Simulation summary

3R-molybdenum ditelluride, Fe at the Mo position, 14.3% Fe by rev-vdW-DF2 → unit cell dimension a 3.542 angstrom, c-axis length 21.03 angstrom, average distance from the impurity site to the 6 nearest atoms 2.613 angstrom, relative variation of the volume per atom -0.370 %
2H-WTe2 (P63/mmc), sheet, 2 layers by DFT (LDA) → ionisation energy 4.75 eV
tin copper oxide SnCuO2 (P4mm), Mg at the Cu position, 1 in 8 by DFT-r2SCAN (remark: doubtful: it includes the strain energy of another functional's geometry) → energy of substitution -4.05 eV
manganese nickel telluride MnNiTe2 (P-3m1) by DFT-PBEsol → ΔEf -0.12 eV atom⁻¹
luzonite-type In0.25Ga0.75As, Sn at the Ga position, 1 in 12 by r2SCAN+D3(BJ) (remark: doubtful: it includes the strain energy of another functional's geometry) → energy of substitution 1.50 eV
CsCl-type HgLi by DFT-PBEsol → V/N 17.3 A^3/atom; vs experiment: volume = 17.76 Å³/atom (diffraction)
LiNH2O3 (P21/c), sheet, 2 layers by HSE06@PBE → theoretical minimum vertical band gap 4.496 eV
ilmenite magnesium titanate (0001) surface, 4.6 Å film by DFT (LDA) → electron affinity 1.80 eV
tungsten vanadium oxide WVO4 (Cmmm), (010) face, 6.7 Å film by DFT (LDA) → theoretical band gap 0.00 eV
Ag-In compound Ag3In (C2/m) by DFT-r2SCAN → density of states N(E) averaged over approximately EF ± 0.4 eV 0.268 states/eV per atom
S5SeSn2Ta, two-dimensional crystal by DFT-r2SCAN → work function φ 5.78 eV
ordered Hf0.5Ti0.5VO4 (P1) by DFT-PBEsol → density of states N(E) averaged over approximately EF ± 0.4 eV 0.341 states/eV per atom, electron spin polarization in an energy window around EF 89.30 %, maximum site-projected spin moment 0.744 μB, ΔE_mix vs. Pc TiVO4 and Pc HfVO4 -1.363 meV/atom